First-principles data

We ran HSE06 hybrid DFT on Cd(OH)2 [P-3m1] and found that its calculated lowest direct bandgap is 3.85 eV. We ran HSE06 hybrid DFT on rhombohedral Cd₃H₄O₅ [R3̄m] and found that its calculated lowest direct bandgap is 2.38 eV. We ran HSE06 hybrid DFT on cubic ordered Na₀.₅Li₁.₅O [Pn3̄m] and found that its calculated lowest direct bandgap is 5.39 eV. When half-Heusler GeHfPt is calculated with HSE06 hybrid DFT, the calculated lowest direct bandgap is 2.07 eV. When rhombohedral FOY is calculated with HSE06 hybrid DFT, the calculated lowest direct bandgap is 6.66 eV. Experiment gives it a band gap of 7.2 eV (powder). When Ag2Pt2O3 [I41/amd] is calculated with HSE06 hybrid DFT, the calculated lowest direct bandgap is 1.46 eV. When tetragonal Li₂O₄W [I4̄2d] is calculated with PBE0, the calculated lowest direct bandgap is 7.41 eV and the crystal density is 4.89 g cm⁻³. We ran HSE06+D3 on cubic ClINb [F4̄3m] and found that its calculated lowest direct bandgap is 2.33 eV, its crystal density is 6.05 g cm⁻³ and its energy relative to the most stable decomposition products is 38 meV atom⁻¹.